According to r2SCAN, trigonal In₃Pd₂ (space group P3̄m1) (-1.6% (0001) biaxial strain) has a mean atomic volume of 20 Å³/atom. According to HSE06+D3(BJ), trigonal Bi₂In₂Se₅ (space group P3̄m1) has a mean atomic volume of 26 Å³/atom. According to LDA, ScF3 (space group Pm-3m) has a mean atomic volume of 16 Å³/atom. In experiments on it, the volume is 16.15 Å³/atom (300 K, diffraction). According to MACE-MPA-0 (machine-learned potential), monoclinic AgCu₂Ni₉ (space group C2/m) has a mean atomic volume of 12 Å³/atom. According to SG4, hexagonal vanadium diphosphide (space group P6/mmm) has a mean atomic volume of 12 Å³/atom. At the HSE06 level, La3ZnCd2 (space group P4/mmm) shows a mean atomic volume of 29 Å³/atom. According to r2SCAN, ZrPdAuZn (space group F-43m) has a mean atomic volume of 17 Å³/atom. According to OFR2, Hf4AsSnN2 (space group P-6m2) has a mean atomic volume of 16 Å³/atom. At the PBEsol level, orthorhombic Li₂SiS₃ (space group Cmc2₁) (at 6 GPa) shows a mean atomic volume of 17 Å³/atom. According to BEEF-vdW, tetragonal CuY₂La (space group P4mm) has a mean atomic volume of 29 Å³/atom. At the r2SCAN level, CdZn2S2Se (space group C222) (+1% biaxial strain in the (001) plane) shows a mean atomic volume of 20 Å³/atom. At the r²SCAN+SOC level, monoclinic Al₃Rh (space group C2/c) shows a mean atomic volume of 15 Å³/atom. At the SevenNet-0 (machine-learned potential) level, orthorhombic InLu₂Ge (space group Amm2) shows a mean atomic volume of 24 Å³/atom. According to PBEsol, monoclinic ordered Sr₀.₅Ca₀.₅O₂ (space group P2/c) has a mean atomic volume of 14 Å³/atom. At the HISS level, monoclinic Cu₃TlS₂ (space group C2/m) shows a mean atomic volume of 18 Å³/atom. According to HSE06, tetragonal Au₂Ti (space group I4/mmm) has a mean atomic volume of 17 Å³/atom. Experiment gives it a volume of 16.74 Å³/atom (diffraction). According to SCAN+rVV10, triclinic CdMgSeS (space group P1) has a mean atomic volume of 25 Å³/atom. According to PET-OMAD-S+D3(BJ) (machine-learned potential), LiNbO3-type zinc metatitanate (space group R3c) (-1.5% uniaxial strain parallel to [0001]) has a mean atomic volume of 10 Å³/atom. At the MS-PBEl level, tetragonal Al₂CuPt (space group I4̄m2) shows a mean atomic volume of 14 Å³/atom. According to EAM (force field), AlAg (space group Pmmn) (remark: doubtful: it relaxed to a cell whose proportions differ from the given one's by over 8%) has a mean atomic volume of 17 Å³/atom. In experiments on AlAg (R-3m), the volume is 17.18 Å³/atom (diffraction). At the r²SCAN0 level, trigonal InSc₂N₃ (space group P3̄m1) shows a mean atomic volume of 12 Å³/atom. At the PBEsol level, rhombohedral WNiF₆ (space group R3̄) shows a mean atomic volume of 13 Å³/atom. According to EAM (force field), A15 PdTi₃ has a mean atomic volume of 18 Å³/atom. According to LDA, Pd4Mg3In5 (space group P-43m) has a mean atomic volume of 20 Å³/atom. At the PET-OMat-S+D3(BJ) (machine-learned potential) level, Y2Cl2I3Br (space group P1) shows a mean atomic volume of 38 Å³/atom. At the PBEsol level, tetragonal PtRh₂V₃ (space group P4/mmm) shows a mean atomic volume of 13 Å³/atom. At the PBEsol level, tetragonal ZrY₂C₃ (space group I4/mmm) shows a mean atomic volume of 15 Å³/atom. According to HSE06, Cu2CdSnTe4 (space group I-42m) (+2.25% uniaxial strain along [100]) has a mean atomic volume of 31 Å³/atom. According to HSE06, rhombohedral Pt₃Ba (space group R3̄m) (-4.5% uniaxial strain parallel to [112̄0]) has a mean atomic volume of 24 Å³/atom. According to r2SCAN, tetragonal CrZrGe (space group I4/mmm) (remark: doubtful: the cells may be in different spin or electronic states, so their differences needn't come from the stated change) has a mean atomic volume of 16 Å³/atom. At the r2SCAN level, rhombohedral CdK₄P₂ (space group R3̄m) shows a mean atomic volume of 36 Å³/atom. At the r2SCAN level, Hf4GaSnN2 (space group P-6m2) shows a mean atomic volume of 16 Å³/atom.